r2SCAN+rVV10 predicts that MgCdTe2 (space group P-4m2) has an energy relative to the Cm structure of -1.49 meV/atom.
DFT (PBE) gives CaMg2Bi2 (space group P-3m1) (-1.5% [11-20] uniaxial strain) a calculated smallest direct gap of 0.701 eV.
Measurements on SrTlVO4 (P212121) find a = 5.846, b = 7.572, c = 10.012 Å (diffraction, on the paper's own axes). PBE+U predicts that SrTlVO4 (space group P212121) has a lattice constant a of 5.976 Å, a lattice constant b of 7.666 Å and a lattice constant c of 10.17 Å.
vdW-DF-C09 predicts that LuFe6Ge3Si3 (space group P-6m2) (+2.4% uniaxial strain along [0001], other dimensions held) has a density of states within about 0.4 eV of the Fermi level of 0.801 states/eV per atom, a spin polarisation near the Fermi level of -39.64 % and a largest spin moment on one atom of 1.351 μB.
DFT (PBEsol) gives B7N2P3As2 (space group Imm2) (remark: doubtful: the gap is so narrow that the bands may be crossed or inverted) a calculated band gap of 0.0 eV.
PET-OMat-S (machine-learned potential) predicts that FePtPdNi (space group Pmmm) (-1% [001] uniaxial strain) has a volume of 14 Å³ per atom.
DFT (PBE) gives PbSi2Ge3 (space group Cm) (+0.75% biaxial strain in the (100) plane) a density of states within about 0.4 eV of the Fermi level of 0.118 states/eV per atom, an energy relative to the unstrained cell of 0.879 meV/atom and a mean in-plane stress, positive in tension of 0.731 GPa.
DFT (PBEsol) gives CdCu3S2Se2 (space group P3m1) a density of states within about 0.2 eV of the Fermi level of 0.681 states/eV per atom.
HSE06@PBE gives Al4PAs2Sb (space group Pmm2) (uniaxial [100] strain of +2.4%, laterally clamped) a calculated band gap of 1.4 eV.
Experiment gives CdTe (F-43m) a band gap of 1.5 eV (zinc blende). r2SCAN+D3(BJ) gives CdTe a calculated band gap of 1.2 eV.
DFT (r2SCAN) predicts that chalcopyrite LiAlTe2 has a melting point of 1110 K.
PBE+U gives Fe3AlB6O15 (space group R3) a volume of 11 Å³ per atom.
MACE-MPA-0 (machine-learned potential) gives MnSnNSb (space group P3m1) a bulk modulus of 47 GPa.
DFT (PBEsol) gives HgPb2TeO6 (space group Fm-3m) a volume of 14 Å³ per atom.
DFT (PBEsol) predicts that HfNiSi4 (space group P2/c) has a lattice constant a of 5.734 Å, a lattice constant b of 4.883 Å, a lattice constant c of 6.291 Å, a density of 6.617 g/cm³, a mean distance to the nearest neighbour of 2.371 Å and a β of the conventional cell of 95.21 °.
optB88-vdW predicts that Si4GeC2Sn (space group Pm) has a density of states within about 0.2 eV of the Fermi level of 0.169 states/eV per atom.
DFT (PBEsol) predicts that SrH2 (space group Fm-3m) has a static dielectric constant of 9.
MACE-MPA-0 (machine-learned potential) predicts that CoAuCu (space group P3m1) has a volume of 14 Å³ per atom.
rVV10 predicts that LuSnPBr (space group R3m) (-1.5% [0001] uniaxial strain) has a volume of 28 Å³ per atom.
Experimentally, unstrained MnSi (P213) has a saturation moment per atom of 0.2 μB (below Curie temperature). DFT (PBEsol) gives B20 MnSi (under biaxial strain of -1.5% in the (001) plane, other dimensions fixed) a net magnetic moment of 0.5 μB per atom.
DFT (r2SCAN) predicts that SrSnO3 (space group Imma) has an energy relative to the Pm-3m structure of -30.96 meV/atom.
Experiment gives BaSrTi2O6 (alloy, Pm-3m) a smallest direct gap of 3.96 eV (film, optical transmittance). DFT (PBE) predicts that BaSrTi2O6 (space group P4/mmm) has a calculated smallest direct gap of 2.018 eV.
PET-OMAD-S (machine-learned potential) gives Cd2SSe (space group P-4m2) (P-4m2 chemical order, 67% hetero-pairs) an energy relative to the I212121 order of 1.559 meV/atom.
GFN1-xTB (tight binding) predicts that HfTi6C7 (space group R-3m) has a bulk modulus of 250 GPa.